Computed values

## In2Ga2P3As in Cmm2
HISS+SOC results
calculated band gap: 1.8 eV

## W₂ZnO₄ in Fd-3m, -1.5% biaxial strain in the (111) plane
DFT-HSE06 results
density of states within about 0.4 eV of the Fermi level: 0.298 states/eV per atom
energy relative to the unstrained cell: 1.949 meV/atom
mean in-plane stress, positive in tension: -1.845 GPa

## MgAl2Te4 in R-3m
rev-vdW-DF2 results
remark: without LO-TO splitting
highest zone-center phonon: 390 cm-1

## wurtzite GaN
WC results
volume: 12 Å³/atom
measured: volume 11.52 Å³/atom (diffraction)